DFT results

A (010) slab of AlSi2Zr2 in C2/c (5.2 Å thick layer) was studied in r2SCAN meta-GGA (remark: doubtful: the k-mesh, or the interpolation on it, may be too coarse), where its work function φ equals 3.85 eV.

gadolinium digermanate in P1 was studied in HSE06 hybrid DFT, where its calculated largest energy gap near the Fermi level equals 5.468 eV, its calculated HOMO-LUMO gap equals 5.468 eV and its maximum local spin moment equals 6.849 μ_B.

Within MS-PBEl, a (110) slab of As2Cs2In2O in C2/m (12.1 Å thick layer) (remark: doubtful: it includes the strain energy of another functional's geometry) is found to have an E_surf of 0.33 J/m2.

Within r2SCAN meta-GGA, a V_Ca (q = 0) center in Ba2CaSnTe4 in P2/m (periodic cell with 32 atoms) is found to have a calculated largest energy gap near the Fermi level of 1.917 eV and a calculated HOMO-LUMO gap of 0.000 eV.

A 2D sheet of HNbPo2 in R3m (3L) was studied in r2SCAN+rVV10+SOC, where its calculated bandgap equals 0.65 eV.

A V_Ta (q = 0) center in B4Co2Ta in Immm (periodic cell with 35 atoms) was studied in DFT (PBEsol), where its mean radial shift ⟨Δr⟩ of the defect's first neighbours (negative if inward) equals -0.060 Å and its largest displacement magnitude among host-lattice atoms equals 0.097 Å.

An Y_Ir center in iridium(IV) oxide in P42/mnm (sublattice concentration 1/8) was studied in r2SCAN meta-GGA, where its length of lattice vector a equals 4.562 Å, its c-axis length equals 3.197 Å, its mean dopant-site bond length (CN = 6) equals 2.153 Å and its relative variation of the volume per atom equals 4.497 %.

A Zr_Ni (q = 0) center (site 3 of 4) in Ni9TiZr2 in P4/mmm (periodic cell with 48 atoms) was studied in r2SCAN meta-GGA (remark: doubtful: the average over energy may be far from the value at the Fermi level itself, and can even change the other way), where its near-Fermi-level density of states (DOS, window half-width ≈ 0.4 eV) equals 0.319 states/eV per atom.

A Ga_Al center in Al2As4Ca3 in C2/c (sublattice concentration 1/8) was studied in HSE06 hybrid DFT, where its calculated largest energy gap near the Fermi level equals 1.693 eV and its calculated HOMO-LUMO gap equals 1.693 eV.

The (010) surface of SrHOI in Pnma (10.5 Å film) was studied in DFT (PBEsol), where its ionization potential (IP) equals 5.21 eV.

A (10-11) slab of LuO3Y in R-3 (9.3 Å thick layer) was studied in r2SCAN meta-GGA, where its ionization potential (IP) equals 4.86 eV.

Within optB88-vdW, HfN2Ti in P63/mmc is found to have a calculated bandgap of 0.00 eV.

Experiment gives undoped Cu3V2O8 (P-1) a band gap of 2.18 eV (powder, diffuse reflectance). Within r2SCAN+rVV10, Al substituting for Cu (4-fold site) in alpha-Cu3V2O8 in P-1 (1 in 6) is found to have a calculated largest energy gap near the Fermi level of 0.633 eV and a calculated HOMO-LUMO gap of 0.000 eV.

A Li_Mg center (site 3 of 3) in Mg5Y3 in Cmmm (sublattice concentration 1/20) was studied in r2SCAN+SOC, where its near-Fermi-level density of states (DOS, window half-width ≈ 0.4 eV) equals 0.792 states/eV per atom.

Within DFT (PBEsol), O substituting for H (1-fold site) in Ca4Rh3H12 in Im-3m (1 in 24) (remark: doubtful) is found to have a substitution energy of -3.44 eV.

A V_Mn (q = 0) center in C6Mn2N6Ru in P-31m (periodic cell with 30 atoms) was studied in GW (G₀W₀@HSE06) (remark: doubtful), where its calculated largest energy gap near the Fermi level equals 3.183 eV.

Within r2SCAN meta-GGA, C3Fe3Hf2Ru6Ti in C2/m is found to have a V/N of 12.4 Å³ per atom.

Within HSE06 hybrid DFT, an In_Sc center (next to 3 C) in C3OSc8 in R-3m (sublattice concentration 1/16) is found to have a near-Fermi-level density of states (DOS, window half-width ≈ 0.4 eV) of 0.473 states/eV per atom.

Within HSE06 hybrid DFT, a (100) slab of CdPSb in C2 (6.6 Å thick layer) is found to have an electron affinity (EA) of 4.23 eV.

Within HLE16, a Te_Ge center (6-fold site) in CaGe2O5 in Pbam (sublattice concentration 1/8) is found to have a calculated largest energy gap near the Fermi level of 2.387 eV and a calculated HOMO-LUMO gap of 2.387 eV.

A neutral Nb-on-Ta antisite (14-fold site) in Ta3NbMo2 in P4/mmm (24-atom cell) was studied in HSE06 hybrid DFT, where its near-Fermi-level density of states (DOS, window half-width ≈ 0.4 eV) equals 0.838 states/eV per atom.

AsKLi2 in Pmmn was studied in r2SCAN meta-GGA, where its V/N equals 23.3 Å³ per atom.

A (100) slab of O5RuW in Pmma (5.8 Å thick layer) was studied in DFT (PBEsol), where its work function φ equals 4.80 eV.

A V_Cl (q = 0) center (2-fold site) in potassium trichlorogermanate in P-1 (30 atoms per supercell, pure elements as reference) was studied in r2SCAN meta-GGA, where its formation energy equals 3.12 eV.

A Se_S center (next to 4 Ni) in CoNi5S8 in F-43m (with 6.25% selenium) was studied in r2SCAN meta-GGA, where its near-Fermi-level density of states (DOS, window half-width ≈ 0.4 eV) equals 0.543 states/eV per atom.

Within HSE06 hybrid DFT, a Pb_Sb center (9-fold site) in CaCo6Sb4 in P-6m2 (sublattice concentration 1/12) (remark: doubtful) is found to have a net spin magnetization integrated over the cell of 25.23 μ_B and a maximum local spin moment of 1.682 μ_B.

MnNi3Zn2 in P-3m1 was studied in PBEsol+DMFT, where its calculated bandgap equals 0.00 eV.

GeTe3Ti in R-3 was studied in rMS-RPBEl, where its near-Fermi-level density of states (DOS, window half-width ≈ 0.2 eV) equals 0.616 states/eV per atom and its maximum local spin moment equals 0.511 μ_B.

A neutral Ge-on-Si antisite in La2Ru2GeSi in P4mm (24-atom cell) was studied in r2SCAN meta-GGA, where its mean radial shift ⟨Δr⟩ of the defect's first neighbours (negative if inward) equals 0.013 Å and its largest displacement magnitude among host-lattice atoms equals 0.026 Å.

Ga4Mg2Y in C2/c was studied in PET-OMat-S (machine-learned potential) (remark: without LO-TO splitting), where its maximum zone-center phonon frequency (no LO-TO splitting) equals 267 cm-1.

A (100) slab of InLaY2 in I-4m2 (9.5 Å thick layer) was studied in r2SCAN+SOC, where its near-Fermi-level density of states (DOS, window half-width ≈ 0.2 eV) equals 1.334 states/eV per atom.

I2SSr2 in C2/m was studied in r2SCAN+D3(BJ), where its hole effective mass mh* harmonically averaged over directions equals 0.709 m_e.